First-principles data

Crystal	Symmetry	Case	experiment	Method	Result
TaNbS4	P-3m1	superlattice period 2 + 2	-	HSE06+D3(BJ)	density of states within about 0.4 eV of the Fermi level 0.379 states/eV per atom
alpha-MoB	-	-	-	PBEsol+DMFT	largest lasting moment of a d shell in the paramagnet 0.000 μB; largest instantaneous moment of a d shell 1.716 μB; mass enhancement of the quasiparticles 1.081
NbS2H	-	2D sheet, bilayer, 180° twist, S on top of Nb	-	r2SCAN+rVV10	calculated smallest direct gap 2.575 eV
La2TeSO2	Aem2	2 + 2 superlattice	-	SevenNet-l3i5 (machine-learned potential)	shear modulus (Hill average) 28.31 GPa; Young's modulus (Hill average) 74.66 GPa; highest zone-centre vibration of the computed cell 450.4 cm⁻¹; Poisson's ratio (Hill average) 0.319; longitudinal speed of sound in a polycrystal 4.243 km/s; transverse speed of sound in a polycrystal 2.188 km/s
V6RhGa	Pm-3	-	-	r2SCAN+rVV10	density of states within about 0.4 eV of the Fermi level 1.014 states/eV per atom
Mg2Cd2Hg2S4TeSe	Cm	superlattice period 2 + 2	-	r²SCAN	calculated band gap 1.11 eV
Ni6CuAu	P2/m	1 + 1 superlattice	-	MACE-MPA-0 (machine-learned potential)	shear modulus (Hill average) 74.71 GPa; Young's modulus (Hill average) 196.2 GPa; Poisson's ratio (Hill average) 0.313; longitudinal speed of sound in a polycrystal 5.093 km/s; transverse speed of sound in a polycrystal 2.655 km/s; elastic Debye temperature 386.3 K
Ni2SnTe2	-	2D sheet, bilayer, 180° twist, Te on top of Ni	-	DFT-LDA	work function 5.07 eV
MoNi3	Pm-3m	-	-	rev-vdW-DF2	magnetic moment 0.44 μB per atom
Ga4Se4TeS	Imm2	1 + 1 superlattice	-	AM05	hole mass (harmonic mean over directions) 0.451 m_e
Y2Si3Ge3	C2/m	superlattice period 2 + 2	-	HSE	volume 19.7 Å³ per atom
CdTiAlGa	Pmm2	superlattice period 2 + 2	-	GGA-PBEsol	bulk modulus 106 GPa
BaCuGe2	Cmcm	-	-	PET-MAD-S 1.6 (machine-learned potential)	shear modulus (Hill average) 38.99 GPa; Young's modulus (Hill average) 96.09 GPa; Poisson's ratio (Hill average) 0.232; longitudinal speed of sound in a polycrystal 4.183 km/s; transverse speed of sound in a polycrystal 2.470 km/s; elastic Debye temperature 288.7 K
Ca2Pb2AsP	P4mm	-	-	mBEEF	calculated band gap 0.00 eV
YBiO4	C2/c	-	-	SevenNet-l3i5 (machine-learned potential)	volume 13.7 Å³ per atom
Na2SrSe2	P-3m1	-	-	GGA-PBEsol	hole mass (harmonic mean over directions) 1.280 m_e
TaSe2	-	2D sheet	-	r2SCAN+D3(BJ)	work function 4.73 eV
Sb2SSe2	-	2D sheet, bilayer, 180° twist, Se on top of S	-	HSE06+D3	calculated band gap 0.73 eV
KAgBr2	Pmmn	2 + 2 superlattice	-	DFT-LDA	formation energy -1.26 eV per atom
CuCNSe	R3m	-	-	r²SCAN	volume 19.5 Å³ per atom
BaPdAgBi2	P4/nmm	-	-	TPSS	density of states within about 0.4 eV of the Fermi level 0.379 states/eV per atom
TiS2	I-42d	-	TiS2 (C2/m): volume = 39.12 Å³/atom (diffraction)	GGA-PBEsol	volume 24.1 Å³ per atom
MgZnC	P4/mmm	superlattice period 2 + 2	-	GGA-PBEsol	formation energy 0.46 eV per atom
Ni6SiGe	Fm-3m	1 + 1 superlattice	-	LAK	formation energy -0.23 eV per atom